Calculated properties

As measured, unstrained SiO2 (P3121) has a volume of 12.56 Å³/atom (diffraction). With non-SCC DFTB (tight binding), we obtain for α-quartz SiO2 (P3221) (+2% biaxial strain in the (0001) plane) a mean atomic volume of 13 Å³/atom.
With GGA-PBEsol, we obtain for Ca3BN3 (P4/mmm) (+1.5% uniaxial strain along [100]) (remark: doubtful) a hole eff. mass (directional harmonic avg.) of 0.618 m_0.
Calculations on GeMo<sub>2</sub>SnTe<sub>6</sub> (R3, no. 146) with rev-vdW-DF2 yield a DOS near E<sub>F</sub> (about ±0.2 eV) of 0.458 states/eV per atom, a spin polarization ratio near the Fermi energy of 72.37 % and a maximum site-projected spin moment of 1.884 μ_B.
Calculations on Sr<sub>3</sub>HfTi<sub>2</sub>O<sub>9</sub> (P-3m1, no. 164) with DFT-LDA (remark: doubtful: it includes the strain energy of another functional's geometry) yield an E<sub>f</sub> of -3.6 eV per atom.
With rigid-ion Morse (force field), we obtain for ZrGeO<sub>4</sub> (zirconium germanate) (I-4m2, no. 119) ((110) plane strained biaxially by +3%) (remark: doubtful: it relaxed to a cell whose proportions differ from the given one's by over 8%) an E<sub>strain</sub> of 19.01 meV atom⁻¹ and a direction-averaged in-plane stress σ<sub>ip</sub> (positive for tension) of 8.110 GPa.
Calculations on TiSnS<sub>4</sub> (I-4m2, no. 119) (under 3 GPa) with GGA-PBE yield a theoretical band gap of 0.4 eV.
Calculations on Sr2HfZrO6 (I4/m) (+1.6% biaxial strain in the (001) plane) with DFT-LDA yield a theoretical band gap of 3.7 eV.
Calculations on Li<sub>8</sub>GeO<sub>6</sub> (R-3, no. 148) ((0001) plane strained biaxially by -0.8%) with GGA-PBEsol yield a lattice parameter a of 5.289 angstrom, a cell parameter along the c axis of 14.76 angstrom, a mass density of 3.123 g/cc, an average distance from each atom to its closest neighbor of 1.903 angstrom, a distance from germanium to the closest atom in its first coordination shell of 1.952 angstrom and a distance from germanium to the furthest atom in its first coordination sphere of 1.952 angstrom.